1. rhombohedral Hg3Zn2Se2Te3 [No. 160]: DFT-PBE atomic volume 31.4 Å^3/atom
2. orthorhombic HfZr2TiO8 [No. 42], chlorine substituting for oxygen (ClO) (4-fold site), substitution level 1/16: DFT (r2SCAN) net spin magnetic moment per cell 1 μ_B, largest single-site spin moment (m_max) 0.853 μ_B
3. cubic In4AsP3 [No. 215]: GFN1-xTB (tight binding) atomic volume 26.9 Å^3/atom
4. tetragonal Mn2ZnAl(110) surface [No. 123], 5.7 Å thin film: DFT (LDA) (remark: doubtful: it includes the strain energy of another functional's geometry) surface energy γ 2.17 J/m^2
5. orthorhombic Li2BaSi(100) surface [No. 59], 7.0 Å thin film: DFT-PBE electronic DOS in a window of about ±0.2 eV centered on the Fermi energy 0.521 states/eV per atom
6. tetragonal AgCuAl2 [No. 99], lithium substituting for silver (LiAg), 25% Li substitution: rev-vdW-DF2 lattice parameter a 2.799 angstrom, unit-cell parameter c 7.714 angstrom, average bond length at the dopant site (12 nearest neighbors) 2.802 angstrom, ΔV_atom/V_atom -0.832 %
7. trigonal CuAlNCl(11-20) surface [No. 156], 9.7 Å thin film: DFT-PBE ionization energy 5.14 eV
8. α-GeS, sheet, thickness of 2 layers: rev-vdW-DF2 energy of cleavage 0.52 J/m^2
9. monoclinic Co2GeSi [No. 4]: DFT (LDA) E_form -0.50 eV atom⁻¹
10. trigonal Nb2WCN2 [No. 156]: DFT-PBEsol electronic DOS in a window of about ±0.4 eV centered on the Fermi energy 0.176 states/eV per atom
11. trigonal IrAsI [No. 156], sheet, thickness of 4 layers: PBE+D3(BJ) (remark: doubtful) work function 4.35 eV
12. trigonal MgZn3O4 [No. 156], lanthanum substituting for magnesium (LaMg), substitution level 1/4: DFT-PBEsol computed largest gap near EF 0.921 eV, computed electronic gap between occupied and empty levels 0.000 eV [measured: MgZn3O4 (alloy, P63mc): band gap 3.83 eV (film, optical absorption)]
13. In2TeSe [Cm], sheet, 1 layer: HSE06@PBE computed minimum vertical band gap 2.128 eV
14. PtAu [P-6m2], (11-20) surface, 9.7 Å film: MACE-MPA-0 (machine-learned potential) surface energy γ 1.32 J/m^2
15. PtSSe [P21/m], neutral Se vacancy, 24-atom cell: PBE+D3(BJ) (remark: doubtful: the average over energy may be far from the value at the Fermi level itself, and can even change the other way) electronic DOS in a window of about ±0.4 eV centered on the Fermi energy 0.276 states/eV per atom
16. Al2CO [P-6m2], (11-20) surface, 6.9 Å film: HSE06@PBE computed Eg 3.37 eV
17. monoclinic Ni8GeSi3 [No. 6], neutral nickel vacancy defect (VNi) (site 2 of 8), pure-element reservoirs, 24-atom supercell: DFT (r2SCAN) (remark: doubtful: it includes the strain energy of another functional's geometry) E_form 0.99 eV
18. rhombohedral Hg5SSe2Te2(11-20) surface [No. 160], 9.0 Å thin film: DFT-PBE E_vac − E_CBM 4.57 eV
19. monoclinic Ge3Si3N8 [No. 6], neutral silicon vacancy defect (VSi) (site 3 of 3), pure-element reservoirs, 28-atom supercell: SevenNet-0 (machine-learned potential) (remark: doubtful: the cell, or its vacuum, may be too small for this result) E_form 9.96 eV
20. Rb2KScH6 [Fm-3m], (110) surface, 9.7 Å film: DFT-PBEsol (remark: doubtful: it includes the strain energy of another functional's geometry) surface energy γ 0.28 J/m^2
21. HgMg2SeTe2 [Imm2], (100) surface, 4.5 Å film: DFT-PBEsol ionization energy 5.58 eV
22. cubic ScAl3N4 [No. 221], neutral nitrogen vacancy defect (VN) (next to 4 Al and 2 Sc), supercell of 32 atoms: DFT-PBE (remark: doubtful: the moment doesn't fit the electron count, so bands are partly filled on this k-mesh) net spin magnetic moment per cell 0.873 μ_B, largest single-site spin moment (m_max) 0.112 μ_B
23. orthorhombic BaPb(100) surface [No. 63], 10.6 Å thin film: DFT-PBE electronic DOS in a window of about ±0.2 eV centered on the Fermi energy 0.928 states/eV per atom
24. monoclinic HfPt2Se3S2Te [No. 8]: PET-OMAD-S (machine-learned potential) (remark: doubtful: it includes the strain energy of another functional's geometry) excess enthalpy over a mechanical mixture of Cm HfPt2Se5Te and Cm HfPt2S5Te -5.271 meV atom⁻¹
25. face-centered cubic Li: DFT-PBE electronic DOS in a window of about ±0.2 eV centered on the Fermi energy 0.497 states/eV per atom, Fermi-surface average of vF 7.963 10⁵ m/s
26. TaNbN [P31m], O substituting for N (site 1 of 2), 1 in 9: DFT-PBEsol electronic DOS in a window of about ±0.4 eV centered on the Fermi energy 0.455 states/eV per atom
27. cubic Cu [No. 225]: PET-MAD-S 1.6 (machine-learned potential) atomic volume 11.5 Å^3/atom [measured: volume 11.50 Å³/atom (diffraction)]
28. orthorhombic Ru2CuAl(100) surface [No. 31], 4.3 Å thin film: PW91 (remark: doubtful: it includes the strain energy of another functional's geometry) surface energy γ 1.43 J/m^2
29. orthorhombic CrO3 [No. 40], neutral oxygen vacancy defect (VO) (site 1 of 3), supercell size: 32 atoms, chemical potential limit: O-rich: DFT (LDA) (remark: doubtful: it includes the strain energy of another functional's geometry) E_form 1.61 eV
30. rhombohedral ScGaO3 [No. 155]: DFT (LDA) (remark: doubtful) directionally averaged hole effective mass (harmonic mean) 1.337 m0
31. orthorhombic MoVS4 [No. 51], sheet, thickness of 3 layers: DFT (r2SCAN) work function 6.13 eV
32. tetragonal Co2Pd(110) surface [No. 139], 7.4 Å thin film: PET-OMat-S (machine-learned potential) surface energy γ 1.94 J/m^2